First-principles data

* Sr2ZrPbO6 [P4/mmm], in the Ba2ZrPbO6 lattice: HSE06@PBE computed minimum direct energy gap 3.008 eV
* cubic zirconium(IV) oxide [Fm-3m], P = 5 GPa: GGA-PBE cell volume per atom 10.9 A^3/atom; vs expt.: ZrO2 (Fm-3m) at ambient pressure: volume = 10.99 Å³/atom (diffraction)
* VSnSe4, sheet: PBE+rVV10L workfunction 5.49 eV
* rhombohedral germanium(II) telluride: GGA-PBE cell volume per atom 27.9 A^3/atom; vs expt.: GeTe (Fm-3m): volume = 27.27 Å³/atom (diffraction)
* cesium strontium chloride [Cm]: optB88-vdW (remark: doubtful) reciprocal of the direction-averaged inverse hole effective mass 2.122 m0
* MoW3Se6Te2, 2D sheet, uniaxially strained in-plane by +1%, normal to a shortest lattice vector: GGA-PBEsol in-plane strain perpendicular to the loading direction -0.170 %
* Na2HgO2 [I4/mmm], +0.8% biaxial strain in the (001) plane: WC CBM effective mass 0.55 m0
* TaNbN2 [Pmm2], Pmm2-type order, 33% pairs of dissimilar atoms: GGA-PBE cell volume per atom 10.9 A^3/atom
* Sc3BAlN5 [Cm]: PET-OMAD-S (machine-learned potential) lowest optical phonon frequency at Γ (imaginary shown as negative) 167.0 cm-1
* CaZn2NSb [Pmmm]: PET-OMAD-S (machine-learned potential) (remark: without LO-TO splitting) maximum zone-center phonon frequency (no LO-TO splitting) 335 cm-1
* AsScSeTe2 [R3m]: PBE+D3(BJ) (remark: doubtful: the gap is so narrow that the bands may be inverted) CBM effective mass 0.46 m0
* BaAl2PbO6 [P4/mmm]: GGA-PBEsol (remark: doubtful: it includes the strain energy of another functional's geometry) formation enthalpy -2.27 eV atom⁻¹